Calculated properties

Crystal & Symmetry & Case & Functional & Remark & Result & experiment \\
\hline
monoclinic CuCo$_2$O$_4$ & P2/m & - & r2SCAN & - & ρ 5.34 g cm⁻³; E$_{hull}$ (compound itself excluded from the hull) 117 meV per atom; E$_{coh}$ 4.60 eV per atom; D(E$_F$) 0.20 per eV per atom & - \\
orthorhombic K$_2$NiBr$_3$Cl & Immm & double counting: following, kelvin: 600 & PBEsol+DMFT at 600 K & - & proportion of states on the magnetic ions at the poorer edge of the DMFT band gap, defined as 0 if the gap is absent or set by a broad band 54 % & - \\
LaHfO2N & P212121 & - & HSE06+D3 & - & calculated direct gap E$_g$^dir 3.82 eV; ρ 8.93 g cm⁻³ & LaHfO2N (Pnma): band gap 3.35 eV \\
rhombohedral ZnGaSbTe & R3m & - & r2SCAN+rVV10 & - & compression modulus 53 GPa & - \\
AgI6PdRb2 & P21/c & - & HSE06 & - & calculated energy band gap 0.0 eV & - \\
triclinic Mn(PO$_4$)F & P$\bar{1}$ & - & r2SCAN+U & - & heat of formation -2.2 eV per atom & - \\
rhombohedral Li$_8$IrO$_6$ & R$\bar{3}$ & - & r2SCAN & - & weight fraction released as O$_2$ in the first step 9.3 % & - \\
rhombohedral CaTiO$_3$ & R$\bar{3}$ & - & DD-RSH-CAM & - & calculated energy band gap 7.0 eV & CaTiO3 (perovskite, Pnma): band gap 3.49 eV (commercial sample) \\
cubic Rb$_2$BeMnF$_6$ & Fm$\bar{3}$m & - & HSE06 & - & calculated direct gap E$_g$^dir 6.72 eV & - \\
PF3·H2O & P21 & - & r2SCAN+rVV10 & - & volume per atom 12 Å³ per atom & - \\
trigonal Li$_{10}$Ca$_2$O$_7$ & P$\bar{3}$m1 & - & r2SCAN & - & ρ 2.47 g cm⁻³; E$_{hull}$ (compound itself excluded from the hull) 11 meV per atom; E$_{coh}$ 4.33 eV per atom & - \\
orthorhombic ZrNb$_3$ & Cmmm & - & r2SCAN & - & heat of formation 0.1 eV per atom & - \\
Tl2AuPSe4 & P21/m & - & r2SCAN+rVV10 & - & ρ 7.29 g cm⁻³; E$_{coh}$ 3.16 eV per atom & - \\
hexagonal Re$_6$OsPd & P$\bar{6}$m2 & - & r2SCAN & - & heat of formation 0.0 eV per atom & - \\
tetragonal CaGdAlO$_4$ & I4mm & - & PBE & - & magnetic moment per atom 0.0 μB per atom & - \\
monoclinic CoFeF$_6$ & P2$_1$ & - & r2SCAN+U & - & magnetic moment per atom 0.0 μB per atom & - \\
orthorhombic MnIr$_2$ & Pnma & - & r2SCAN & - & ρ 17.58 g cm⁻³; E$_{hull}$ (compound itself excluded from the hull) 79 meV per atom; E$_{coh}$ 6.07 eV per atom; D(E$_F$) 0.72 per eV per atom & - \\
rhombohedral AlCrO$_3$ & R3c & - & r2SCAN+rVV10 & - & volume per atom 9 Å³ per atom & - \\
Cr23C6-type Co$_{23}$B$_6$ & - & - & r2SCAN & - & volume per atom 10 Å³ per atom & volume 9.87 Å³/atom (diffraction) \\
rhombohedral Mn$_5$FeO$_8$ & R$\bar{3}$ & - & r2SCAN & - & heat of formation -2.0 eV per atom & - \\
KTiTe & P4/nmm & - & r2SCAN+rVV10 & - & volume per atom 34 Å³ per atom & - \\
tetragonal Sr$_5$Mn$_5$O$_{13}$ & P4/m & - & r2SCAN+U & - & magnetic moment per atom 0.0 μB per atom & - \\
rhombohedral Y$_2$Cu$_2$HgTe$_5$ & R3m & - & r2SCAN & - & ρ 6.41 g cm⁻³; E$_{hull}$ (compound itself excluded from the hull) 36 meV per atom; E$_{coh}$ 3.65 eV per atom & - \\
MoAs2 & C2/m & - & r2SCAN & - & magnetic moment per atom 0.0 μB per atom & - \\
orthorhombic Li$_2$PbO$_2$ & Pmn2$_1$ & - & r2SCAN & - & calculated energy band gap 2.8 eV & - \\
Ba2CuGe2O7 & P-421m & - & r2SCAN & the magnetic order is undecided & site magnetic moment (max.) 0.68 μ_B; saturation magnetisation μ_0M_s 0.00 T; E(lowest non-FM order) − E(FM) -3 meV per magnetic atom & - \\
orthorhombic PbSn$_2$Br$_2$F$_4$ & Fmm2 & - & vdW-DF-cx & - & heat of formation -1.8 eV per atom & - \\
antiperovskite Sc3InC & Pm-3m & - & r2SCAN+rVV10 & - & compression modulus 106 GPa & - \\
triclinic BeAl$_2$TiO$_6$ & P$\bar{1}$ & - & r2SCAN & - & G-modulus 128.8 GPa; E-modulus 322 GPa & - \\
Cs2Nb3Re3Se6 & P-6 & - & r2SCAN+rVV10 & - & volume per atom 26 Å³ per atom & - \\
LiSbO3 & C2/m & - & HSE06 & - & magnetic moment per atom 0.0 μB per atom & - \\
K2TlAc3Se6 & C2/m & - & DD-r2SCANH with spin-orbit coupling & - & calculated energy band gap 3.5 eV & - \\